DFT results

HSE06 + SOC run on Zn2Ba2Sb2O [P63/mmc], positive charge carriers (holes) finished: max. power factor/τ (T = 300 K) = 2.7 ×10¹⁰ W/(m K² s), max. power factor/τ (T = 600 K) = 8.5 ×10¹⁰ W/(m K² s), max. power factor/τ (T = 900 K) = 16 ×10¹⁰ W/(m K² s)
r2SCAN run on OsVTa6 [I4/mmm] finished: Os quadrupolar coupling constant CQ (absolute value) = 38.7 MHz, highest NQR transition frequency for Os = 19.3 MHz
r2SCAN run on AuGe12Si16P3 [P1], 197Au Mössbauer resonance finished: quadrupole splitting ΔEQ of Au = -1.34 mm/s, Vzz(Au) = -12.4 ×10²¹ V/m², quadrupole asymmetry parameter for gold = 0.31
r2SCAN with HSE06 band edges run on PbFCl-type NdSF, N substitutional on S (N_S), growth conditions giving the lowest defect formation energy (remark: further charges may be stable) finished: ΔEf(q = +2) with the Fermi energy at the VBM = 0.57 eV
r2SCAN run on ZrPu3Ca4N8 [R-3m] finished: quadrupole asymmetry parameter for zirconium = 0.00
r2SCAN run on Nb12IrPt3 [Pmmm] finished: Vzz(Ir) = 0.39 ×10²¹ V/m², quadrupole asymmetry parameter for iridium = 0.44, Ir quadrupolar coupling constant CQ (absolute value) = 7.78 MHz, highest NQR transition frequency for Ir = 4.02 MHz
r2SCAN run on ZnSr2O3 [Pnma] finished: Fröhlich coupling constant α for holes = 4.63, Eb (hole polaron) = 289 meV
r2SCAN run on Zn4AuLa5 [P4/mmm] finished: Vzz(Au) = -5.94 ×10²¹ V/m², quadrupole asymmetry parameter for gold = 0.00, Au quadrupolar coupling constant CQ (absolute value) = 78.5 MHz, highest NQR transition frequency for Au = 39.3 MHz
HSE06 + SOC run on Cd0.375Mg0.625S0.4375Se0.5625/Zn0.0625Cd0.9375S heterojunction on GaAs(001) finished: ΔEv (Cd0.375Mg0.625S0.4375Se0.5625 relative to Zn0.0625Cd0.9375S) = -0.019 eV
r2SCAN+rVV10 run on Ca2Au2Bi [Cmmm] finished: T_lum (film thickness 10 nm) = 44 %
HSE06 + SOC run on ZnCu2GeSe2S2 [Fmm2], positive charge carriers (holes) finished: maximum PF/τ at 300 K with a Seebeck coefficient of at least 100 μV/K in magnitude = 5.5 ×10¹⁰ W/(m K² s)
r2SCAN + SOC run on MnCoGa2 [I4/mmm] finished: μ_orb of Mn (spins ∥ c) = 0.018 Bohr magnetons, μ_orb of Mn (spins ∥ a) = 0.014 Bohr magnetons
r2SCAN run on AgPtB [R-3m] finished: Vzz(Pt) = -16.9 ×10²¹ V/m², quadrupole asymmetry parameter for platinum = 0.00
HSE06 run on galena (PbS) [Fm-3m], Pb-on-S antisite (Pb_S) finished: (4+/0) defect level above the top of the valence band = 0.38 eV, (4+/0) defect level below the bottom of the conduction band = 0.42 eV, (0/−) defect level above the top of the valence band = 0.46 eV, (0/−) defect level below the bottom of the conduction band = 0.35 eV
revTPSS run on zinc-blende GaSb finished: ΔEf = -0.10 eV/atom [observed: formation enthalpy = -45.91 kJ/mol, or -0.2379 eV/atom (298 K, tin solution calorimetry)]
r2SCAN + SOC run on anorpiment (As2S3) [P-1] finished: intrinsic σ/τ along the most conductive axis at 900 K = 3.5e-05 ×10¹⁸ per Ω m s, intrinsic conductivity per relaxation time σ/τ at 900 K along the second most conductive axis = 2.1e-05 ×10¹⁸ per Ω m s, smallest principal value of intrinsic σ/τ at 900 K = 1.6e-05 ×10¹⁸ per Ω m s
r2SCAN+rVV10 run on RuPr3Cl3 [Pnma] finished: D(EF) = 0.32 per eV per atom, γ_bare = 5.32 mJ/(mol K²), total magnetic moment μ_tot excluding 4f electrons = 0.00 μB per formula unit
r2SCAN with HSE06 band edges run on wurtzite ZnO [P63mc], Mn on Zn's site, in the growth that favours it most finished: ΔEf(q = +1) with the Fermi energy at the VBM = -1.30 eV, ΔEf(q = 0) with the Fermi energy at the VBM = 0.17 eV
r2SCAN+rVV10 run on BaHgUBr6 [P-31c] finished: Hg quadrupolar coupling constant CQ (absolute value) = 12.8 MHz, highest NQR transition frequency for Hg = 6.42 MHz
HSE06+D3 run on hcp Y [P63/mmc] finished: m_spin(Y) = 0.41 Bohr magnetons
r2SCAN run on V4Ru3Pt2 [C2/m] finished: Curie temperature = 97 K, mean-field transition temperature TMF = 182 K, Curie-Weiss temperature θCW = 180 K, spin wave stiffness D = 197 meV Å², exchange stiffness parameter = 1.4 pJ/m
r2SCAN + SOC run on Zn4Pt3Mn [I4/mmm] finished: μ_orb of Mn (spins ∥ c) = 0.029 Bohr magnetons, μ_orb of Mn (spins ∥ a) = 0.007 Bohr magnetons
r2SCAN run on Ca5Ni [Pnma] finished: interstitial electron count per f.u. = 0.35
DD-RSH-CAM run on Na2Ga2GeO6 [C2/m], Na vacancy (remark: further charges may be stable) finished: (+/0) defect level above the top of the valence band = 1.87 eV, (+/0) defect level below the bottom of the conduction band = 5.30 eV